DFT results

Crystal & Symmetry & Case & Method & Calculated E$_{gap}$ [eV] & experiment \\
\hline
HfNb$_2$Ni$_4$Si$_8$Ta & I4mm & AFM, alternating (110) planes & HSEsol & 0.00 & - \\
AlAs$_4$In$_3$ & Cmmm & - & PBEsol+SOC & 0.00 & - \\
Al$_4$N$_5$Sc & Immm & biaxially strained by -1.2% in the (001) plane & HSE06 hybrid DFT & 2.94 & Sc0.20Al0.80N (wurtzite, P63mc): band gap = 5.4 eV (film, optical absorption) \\
O$_3$S & P-42$_1$c & - & TPSSh & 6.97 & - \\
AsBaHfO$_8$P & Cm & ε$_{biax}$ = +2.4% in the (100) plane, all other strains zero & HSE06 hybrid DFT & 6.28 & - \\
C$_2$H$_4$N$_4$ & P2$_1$/c & under 1 GPa pressure & N12 & 5.03 & - \\
Se$_5$TeZn$_6$ & P-3m1 & - & MN12-SX & 0.00 & - \\
CaCu3PdZn2 & Fmm2 & +1.6% biaxial strain in the (001) plane, other dimensions held & DFT (PBEsol) & 0.00 & - \\